Q: What does r2SCAN give for Sr<sub>6</sub>YAl(BO<sub>3</sub>)<sub>6</sub> in R-3, rhombohedral?
A: The band gap energy E<sub>g</sub> at room temperature (r2SCAN) is 4.55 eV.

Q: What does r2SCAN give for chalcopyrite magnesium silicon diphosphide?
A: The band gap energy E<sub>g</sub> at room temperature (r2SCAN) is 1.48 eV.
In the lab, it shows a band gap of 2.34 eV (chalcopyrite, UV-vis-NIR transmittance).

Q: What does r2SCAN give for CZSiS in Pc, monoclinic?
A: The band gap energy E<sub>g</sub> at room temperature (r2SCAN) is 1.91 eV.
Measurements on Cu2ZnSiS4 (orthorhombic, wurtzite-derived, Pmn21) find a band gap of 3.04 eV.

Task: estimate the r2SCAN result for alpha-aluminum(III) oxide.
Answer: band gap energy E<sub>g</sub> at room temperature (r2SCAN) 6.20 eV
Experiment gives it a band gap of 8.7 eV (α, single crystal).